r2SCAN+U shifted to the HSE06 gap gives strontium cobalt plutonium oxide (SrCoPuO5) in C2/c, no. 15 a b-axis refractive index at 589 nm of 2.40, a refractive index (589 nm, nearly ⊥ bc plane) of 2.44 and a 589 nm refractive index for polarization 8° off the c-axis of 2.68.
r2SCAN shifted to the HSE06 gap + spin-orbit coupling predicts that LaBiO2Br2 in P4mm has a refractive index for 589 nm light polarised normal to the c axis of 2.51 and a refractive index n in the crystallographic c direction at λ = 589 nm of 2.34.
r2SCAN+rVV10 shifted to the HSE06 gap gives C30H15IN9 in P1, no. 1 a 589 nm refractive index for polarization 41° off the c-axis of 0.57, a refractive index (589 nm, nearly ⊥ bc plane) of 1.47 and a n (λ = 589 nm, E at 28° to b) of 2.11.
r2SCAN shifted to the HSE06 gap predicts that magnesium iridium hydride (Mg3IrH5) in C2, no. 5 has a 589 nm refractive index for polarization 47° off the c-axis of 2.65, a b-axis refractive index at 589 nm of 3.01 and a refractive index at 589 nm for light polarized at 20° to a of 3.79.
r2SCAN shifted to the HSE06 gap gives strontium lutetium copper sulfide (SrLuCuS3) in Cmcm, no. 63 a refractive index for 589 nm light polarised parallel to the a-axis of 2.58, a b-axis refractive index at 589 nm of 2.50 and a refractive index n in the crystallographic c direction at λ = 589 nm of 2.57.
r2SCAN+rVV10 shifted to the HSE06 gap gives C34H28CoN4O10 in P-1, no. 2 a refractive index at 589 nm for light polarized at 33° to a of 1.65, a 589 nm refractive index for polarization 30° off the c-axis of 1.82 and a n (λ = 589 nm, E at 30° to b) of 2.21.
r2SCAN shifted to the HSE06 gap gives lead bismuth oxybromide (PbBiO2Br) in Cmcm, no. 63 a refractive index for 589 nm light polarised parallel to the a-axis of 2.46, a b-axis refractive index at 589 nm of 2.35 and a refractive index n in the crystallographic c direction at λ = 589 nm of 2.47.
r2SCAN shifted to the HSE06 gap + spin-orbit coupling gives Bi2Sr6PN in P21/c, no. 14 a b-axis refractive index at 589 nm of 3.63, a refractive index at 589 nm for light polarized at 53° to a of 3.61 and a 589 nm refractive index for polarization 18° off the c-axis of 3.64.
r2SCAN+rVV10 shifted to the HSE06 gap gives potassium gadolinium magnesium selenide (KGdMgSe3) in Cmcm, no. 63 a refractive index for 589 nm light polarised parallel to the a-axis of 2.40, a b-axis refractive index at 589 nm of 2.26 and a refractive index n in the crystallographic c direction at λ = 589 nm of 2.35.
r2SCAN shifted to the HSE06 gap + spin-orbit coupling predicts that defect chalcopyrite cadmium gallium telluride has a refractive index for 589 nm light polarised normal to the c axis of 3.43 and a refractive index n in the crystallographic c direction at λ = 589 nm of 3.51. Measurements on CdGa2Te4 (I-4) find a refractive index of 3 (spectroscopic ellipsometry).
r2SCAN shifted to the HSE06 gap predicts that ZnAs in Pbca has a refractive index for 589 nm light polarised parallel to the a-axis of 5.07, a b-axis refractive index at 589 nm of 4.71 and a refractive index n in the crystallographic c direction at λ = 589 nm of 4.32.
r2SCAN+rVV10 shifted to the HSE06 gap predicts that rubidium lead chloride (Rb2PbCl4) in Pbam, no. 55 has a refractive index for 589 nm light polarised parallel to the a-axis of 1.77, a b-axis refractive index at 589 nm of 1.79 and a refractive index n in the crystallographic c direction at λ = 589 nm of 1.80.